Crystal; Symmetry; System; Theory; Remark; Result; measured
AgCuSn₂; P3̄m1, No. 164; -; revPBE; -; volume 22.5 Å³ per atom; -
ordered CdTe₀.₇₅S₀.₂₅; Cm, No. 8; -; PET-OMAD-S (machine-learned potential); -; volume 31.7 Å³ per atom; -
CuZn; Fd3̄m, No. 227; -; DFT-r2SCAN; -; volume 12.5 Å³ per atom; CuZn (Pm-3m): volume = 12.77 Å³/atom (diffraction)
Rb₂PdC₂; P3̄m1, No. 164; -; PET-OMAD-S (machine-learned potential); -; bulk modulus 34 GPa; -
NbSiAs; P4/nmm; -; DFT-PBEsol; -; "density of states within about 0.2 eV of the Fermi level 0.197 states/eV per atom; Drude plasma energy (mean over directions) 2.056 eV; Drude plasma energy (in the basal plane) 2.126 eV; Drude plasma energy (along c) 1.907 eV; resistivity times mean free path, ρλ (mean over directions) 49.16 10⁻¹⁶ Ω m²; resistivity times mean free path, ρλ (in the basal plane) 44.57 10⁻¹⁶ Ω m²"; -
D022 TiAl₃; -; ε_[001] = -0.8%, uniaxial; EAM (force field); "doubtful: it relaxed to a cell whose proportions differ from the given one's by over 8%; without LO-TO splitting"; top optical phonon 390 cm⁻¹; -
defect chalcopyrite HgGa₂S₄; -; -; WC; -; hole mass (harmonic mean over directions) 0.377 m_e; -
SrCdSi; P6̄m2, No. 187; -; PET-MAD-S 1.6 (machine-learned potential); without LO-TO splitting; top optical phonon 266 cm⁻¹; -
InBN2; P-4m2; -; GW (G0W0 from PBE); -; computed smallest direct gap 1.591 eV; -
fcc Zr; -; -; optB88-vdW; -; "elastic constant C44 46.06 GPa; Drude plasma energy (mean over directions) 6.720 eV; resistivity times mean free path, ρλ (mean over directions) 5.772 10⁻¹⁶ Ω m²; Poisson's ratio (Hill average) 0.348; longitudinal speed of sound in a polycrystal 4.526 km/s; transverse speed of sound in a polycrystal 2.186 km/s"; "Zr (P63/mmc): longitudinal speed of sound = 4.65 km/s (polycrystal, 293 K); Zr (alpha, hcp, P63/mmc): Poisson's ratio = 0.34; Zr (hexagonal, P63/mmc): transverse speed of sound = 2250 m/s (298 K)"
GaAl₂P₃; P3m1, No. 156; -; PW91; -; volume 21.2 Å³ per atom; -
zinc-blende ZnSe; F-43m; -; DFT-PBEsol; -; "mean lattice thermal conductivity at 300 K 19.48 W/(m K); mean lattice thermal conductivity at 300 K with a single isotope of each element 20.49 W/(m K)"; thermal conductivity = 0.19 W/(cm K) (298 K)
CaPbSe₂; P4/mmm, No. 123; -; vdW-DF-C09; -; volume 27.4 Å³ per atom; -
AlB2-type NbB₂; -; -; DFT-PBEsol; doubtful; resistivity at 300 K 8.5 μΩ cm; resistivity = 12 μΩ cm (C32, hexagonal)
GeC; R-3m; +2.4% uniaxial strain along [0001]; GFN1-xTB (tight binding); -; mean electron mass 0.13 electron masses; -
zinc-blende Sn₀.₅Ge₀.₅; -; -3% isotropic strain within the (001) plane; WC; -; volume 27.6 Å³ per atom; -
rock-salt NbC; -; -; DFT-PBEsol; -; "density of states within about 0.4 eV of the Fermi level 0.346 states/eV per atom; highest zone-centre vibration of the computed cell 589.1 cm⁻¹"; -
Pt3Ni2; P-3m1; on the lattice of Al3Ni2; DFT-PBEsol; -; "mean distance to the nearest neighbour 2.408 Å; mean distance from the Pt site to its first shell of neighbours 2.604 Å"; -
KMgP; P4/nmm, No. 129; -; GW (G0W0 from LDA); -; computed band gap 2.38 eV; -
w-AlN; -; +1.2% isotropic strain within the (0001) plane; DFT-PBEsol; -; "energy relative to the unstrained cell 3.774 meV/atom; mean in-plane stress, positive in tension 5.130 GPa"; -
NiAs-type NiTe; P63/mmc; -; DFT-PBEsol; -; "resistivity from phonons at 300 K (in the basal plane) 17.98 μΩ cm; resistivity from phonons at 300 K (along c) 13.44 μΩ cm; electron-phonon coupling constant λ 0.484; electrons' mean free path at 300 K 6.079 nm"; -
B2 MgLa; Pm-3m; -; DFT-PBEsol; -; "electron-phonon coupling constant λ 0.514; electrons' mean free path at 300 K 3.764 nm"; -
tetragonal PbTiO₃; -; -; DFT-r2SCAN; doubtful; lattice constant c 4.363 Å; a = 3.896, c = 4.136 Å (tetragonal perovskite type)
Ta2NbN3; P-6; -; MACE-MPA-0 (machine-learned potential); -; "shear modulus (Hill average) 99.39 GPa; Young's modulus (Hill average) 273.1 GPa; elastic constant C11 485.8 GPa; elastic constant C12 319.5 GPa; elastic constant C13 266.5 GPa; elastic constant C33 581.8 GPa"; -